IrSi (Pnma), (102) surface, outer planes as cut: Si/Ir/Si/Si at depths of 0.0/0.3/0.4/0.7 Å, axes: 5.6 × 3.3 × 6.3 Å by RPBE//rev-vdW-DF2 (remark: not checked against measurements) → vacuum work function 4.66 eV [expt.: IrSi (Pnma): work function 5.08 eV (photoemission in UHV)]
W(110) with 1/4 ML of substitutional Zr in the topmost layer by r2SCAN+rVV10 (remark: the added element's arrangement is assumed) → vacuum work function 4.57 eV
bare Co(0001) by r2SCAN+rVV10 → vacuum work function 5.11 eV
RhSi (Pnma), (102) surface, outer planes as cut: Si/Rh/Si/Rh at depths of 0.0/0.1/0.4/0.9 Å, axes: 5.6 × 3.1 × 6.4 Å by rev-vdW-DF2 (remark: not checked against measurements) → vacuum work function 5.00 eV
VSi2 (P6222), (10-12) surface, outer planes as cut: VSi/V/VSi/Si at depths of 0.0/0.4/0.8/1.2 Å by rev-vdW-DF2 (remark: not checked against measurements) → vacuum work function 4.24 eV [expt.: VSi2 (P6222): work function 3.2 eV (298 K)]
Al (Fm-3m), (11 -1 1) face, off-cut from (100), not reconstructed by r2SCAN+rVV10 on rescaled PBEsol geometries (remark: not checked against measurements) → vacuum work function 4.35 eV
Rh2Si (Pnma), (001) surface, outer planes as cut: Rh/Si/Rh/Rh at depths of 0.0/0.7/0.9/2.0 Å, axes: 5.5 × 3.9 × 7.4 Å by RPBE//rev-vdW-DF2 (remark: not checked against measurements) → vacuum work function 4.48 eV
CuAl (C2/m), (110) surface, outer planes as cut: Cu/Al/Cu/Al at depths of 0.0/0.2/0.6/1.0 Å, axes: 12.1 × 4.1 × 6.9 Å by optB88-vdW//rev-vdW-DF2 (remark: not checked against measurements) → vacuum work function 4.69 eV
Cu (Fm-3m), (210) surface, off-cut from (110), not reconstructed by LDA on rescaled PBEsol geometries (remark: not checked against measurements) → vacuum work function 4.67 eV [expt.: work function 4.37 eV ((210) face)]
bare Ti(0001) by r2SCAN on r2SCAN+rVV10 geometries → vacuum work function 4.56 eV
PtSi (Pnma), (102) surface, outer planes as cut: Pt/Pt/Si/Pt at depths of 0.0/0.6/1.2/1.3 Å, axes: 5.7 × 3.6 × 6.0 Å by optB88-vdW//rev-vdW-DF2 (remark: not checked against measurements) → vacuum work function 4.91 eV [expt.: PtSi (Pnma): work function 4.97 eV]
Ru (P63/mmc), (10-15) surface, outer planes as cut: Ru/Ru/Ru/Ru at depths of 0.0/0.7/0.8/1.5 Å by r2SCAN+rVV10//rev-vdW-DF2 (remark: not checked against measurements) → vacuum work function 4.68 eV [expt.: Ru (hexagonal close packed, P63/mmc): work function 4.71 eV]
PdAl (P213), (210) surface, outer planes as cut: AlPd/Pd/Al/Al at depths of 0.0/0.2/0.3/0.4 Å by r2SCAN+rVV10//rev-vdW-DF2 (remark: not checked against measurements) → vacuum work function 4.80 eV
VAl3 (I4/mmm), (211) surface, outer planes as cut: V/Al/Al/Al at depths of 0.0/0.4/0.8/1.2 Å, axes: 3.8 × 3.8 × 8.3 Å by r2SCAN+rVV10//rev-vdW-DF2 (remark: not checked against measurements) → vacuum work function 4.03 eV
TiN(111), with a full layer of NH in the places of the next N by r2SCAN+rVV10 (remark: an idealized termination) → vacuum work function 2.51 eV
TaSi2 (P6422), (10-12) surface, outer planes as cut: Si2/Si/TaSi/Ta at depths of 0.0/0.5/0.9/1.3 Å by RPBE//rev-vdW-DF2 (remark: not checked against measurements) → vacuum work function 4.67 eV [expt.: TaSi2 (P6222): work function 4.71 eV (298 K)]
Mo5Si3 (I4/mcm), (100) surface, outer planes as cut: Mo2/Si2/Mo2/Mo2Si2 at depths of 0.0/0.6/1.4/2.2 Å, axes: 9.7 × 9.7 × 4.9 Å by optB88-vdW//rev-vdW-DF2 (remark: not checked against measurements) → vacuum work function 4.77 eV
MoSi2, (2 2 -1) face, C11b structure, unreconstructed, vicinal to (110), second lowest-energy edge termination in PBEsol at midway chemical potentials, whose least coordinated atom is Si with 5 neighbours, stoichiometric by DFT-PBEsol (remark: not checked against measurements) → vacuum work function 4.36 eV
Rh (Fm-3m), (701) surface, off-cut from (100), not reconstructed by RPBE on rescaled PBEsol geometries (remark: not checked against measurements) → vacuum work function 4.73 eV [expt.: Rh (Fm-3m): work function 4.6 eV (photoelectric)]
bare WC(0001), ending in W by r2SCAN+rVV10 → vacuum work function 5.18 eV
NiSi2 (Fm-3m), (331) surface, outer planes as cut: Si/Si/Ni/Si at depths of 0.0/0.6/0.9/1.2 Å by optB88-vdW//rev-vdW-DF2 (remark: not checked against measurements) → vacuum work function 5.04 eV [expt.: NiSi2 (Fm-3m): work function 5.03 eV]
NbSi2 (P6422), (10-12) surface, outer planes as cut: Nb/Nb/Si/Si at depths of 0.0/0.4/0.5/0.8 Å by optB88-vdW//rev-vdW-DF2 (remark: not checked against measurements) → vacuum work function 4.00 eV [expt.: NbSi2 (P6222): work function 4.2 eV]
RuAl (Pm-3m), (4 4 -1) face, unreconstructed vicinal with (110) terraces, next-to-lowest-energy edge termination in PBEsol with chemical potentials halfway between their limits, least coordinated site 7-coordinate Ru, 0.5 Al missing per repeat compared with bulk and terraces by LDA on rescaled PBEsol geometries (remark: not checked against measurements) → vacuum work function 5.00 eV
Al3Ti (I4/mmm), (211) surface, outer planes as cut: Al/Al/Ti/Al at depths of 0.0/0.4/0.8/1.3 Å, axes: 3.8 × 3.8 × 8.6 Å by rev-vdW-DF2 (remark: not checked against measurements; the surface reconstructs far from this termination) → vacuum work function 4.47 eV